Computed values

calcium lead telluride CaPb2Te3 in Immm by HLE17 => electron effective mass 0.20 m_e
Zr-Nb-V compound ZrNbV4 in F-43m by r2SCAN (remark: without LO-TO splitting) => highest zone-center phonon 286 cm-1
scandium titanium nitride Sc2TiN3 in P-3m1 by r²SCAN+SOC => volume 10.6 Å³/atom
K2NiF4-type Rb2MgF4 in I4/mmm by DD-PBE0 (remark: doubtful: the differences between the cells may be largely numerical noise or rounding) => theoretical smallest direct gap 12.08 eV
tantalum niobium phosphide TaNbP2 in Pmm2 by r2SCAN => density of states within about 0.2 eV of the Fermi level 0.096 states/eV per atom
Ba4N2BrI in R-3m by HSE06 => electron effective mass 0.55 m_e
scandium sulfide Sc4S in R-3m, at 1 GPa by HSE06 => theoretical band gap 0.00 eV
CdHg2Se3 in Cmc21 by Stillinger-Weber (force field) => elastic Debye temperature 190.9 K
Cu2GeS2Te in Imm2 by SevenNet-l3i5 (machine-learned potential) => volume 21.4 Å³/atom
lithium oxide LiO in P-6m2, at 12 GPa by WC => theoretical band gap 1.70 eV [measured: LiO (P63/mmc) at ambient pressure: optical gap 3.0 eV (powder, 295 K, UV/Vis diffuse reflectance)]
Zn2Cd2SeS3 in P1 by r2SCAN (remark: without LO-TO splitting) => highest zone-center phonon 331 cm-1
calcium magnesium vanadium iodide CaMgVI6 in P312, +2% biaxial strain in the (0001) plane by r²SCAN+D3(BJ) => largest spin moment on one atom 2.803 μB, energy relative to the unstrained cell 4.635 meV/atom, mean in-plane stress, positive in tension 1.004 GPa
Ba4AsSe2Br in P2/m, on the lattice of Ba4AsSe2Cl by PET-MAD-S 1.6+D3(BJ) (machine-learned potential) => lowest optical phonon at the zone centre (negative if imaginary) 46.17 cm⁻¹
Hf3C2F in P-3m1 by HSE06 => theoretical band gap 0.00 eV
scandium indium aluminum nitride Sc2In2AlN5 in R-3m, at 1.5 GPa by PBEsol => lowest optical phonon at the zone centre (negative if imaginary) 95.68 cm⁻¹, mean lattice thermal conductivity at 300 K 8.905 W/(m K), lattice thermal conductivity across the c axis at 300 K 10.03 W/(m K), lattice thermal conductivity along the c axis at 300 K 6.655 W/(m K), mean lattice thermal conductivity at 300 K with a single isotope of each element 8.913 W/(m K)
Cs3SbS3 in R3m by PET-MAD-S 1.6+D3(BJ) (machine-learned potential) => elastic constant C44 10.03 GPa, Poisson's ratio (Hill average) 0.304, longitudinal speed of sound in a polycrystal 2.470 km/s, transverse speed of sound in a polycrystal 1.310 km/s, elastic Debye temperature 131.7 K
Ca-Pd-Au compound CaPdAu6 in I4/mmm by r2SCAN => density 15.33 g/cm³, mean distance to the nearest neighbour 2.885 Å, lattice constant a 4.078 Å, lattice constant c 17.30 Å, mean distance from the Ca site to its 12 nearest neighbours 2.949 Å
RbCsMgBrCl3 in I4mm, +2% biaxial strain in the (001) plane by HSE06 => theoretical smallest direct gap 5.755 eV, energy relative to the unstrained cell 3.067 meV/atom, mean in-plane stress, positive in tension 0.725 GPa
Mo2TiTe6 in C2/m, on the lattice of Zr2TiTe6 by r²SCAN+rVV10 => lowest optical phonon at the zone centre (negative if imaginary) -44.58 cm⁻¹
yttrium gallium silicide Y4GaSi3 in Cm by r2SCAN => lowest optical phonon at the zone centre (negative if imaginary) 111.8 cm⁻¹
Zn7SeS5Te in Cm by Stillinger-Weber (force field) => transverse speed of sound in a polycrystal 2.680 km/s, elastic Debye temperature 320.9 K
rubidium sodium mercury arsenide Rb2Na2HgAs2 in R-3m, on the lattice of K2Na2HgAs2 by PBEsol+SOC => theoretical smallest direct gap 0.737 eV
B1 TaC, -1.5% biaxial strain in the (110) plane by PBEsol => volume 10.7 Å³/atom [measured: unstrained TaC (Fm-3m): volume 11.04 Å³/atom (diffraction)]
Zn2InPN4 in I-4 by HSE06 => theoretical smallest direct gap 3.292 eV
GaAl2As2Bi in I-4m2 by PBEsol (remark: doubtful: the gap is so narrow that the bands may be inverted) => electron effective mass 0.02 m_e
Ti-Pt-Pd compound TiPt6Pd in P4/mmm by EAM (force field) => volume 15.2 Å³/atom
Fe-Pd-Al compound Fe2Pd2Al in R-3m by HSE06 => elastic constant C44 -9.92 GPa, largest spin moment on one atom 3.330 μB
BaSrO4 in Amm2 by r2SCAN => static dielectric constant 7.5
copper silicide Cu3Si in Pm-3m by PET-MAD-S 1.6 (machine-learned potential) => energy relative to the I4/mmm structure 10.45 meV/atom
γ-TiAl in P4/mmm by optB88-vdW => resistivity times mean free path, ρλ (in the basal plane) 8.354 10⁻¹⁶ Ω m², resistivity times mean free path, ρλ (along c) 10.90 10⁻¹⁶ Ω m²
α-TeO2 in P41212, +2.4% uniaxial strain along [100] by HSE12s+SOC => theoretical smallest direct gap 4.213 eV [measured: unstrained TeO2 (alpha-TeO2 (paratellurite), P41212): smallest direct gap 3.79 eV (powder, diffuse reflectance spectroscopy)]
tungsten hydride WH in P63/mmc, -4.5% biaxial strain in the (0001) plane by LDA (remark: without LO-TO splitting) => highest zone-center phonon 1165 cm-1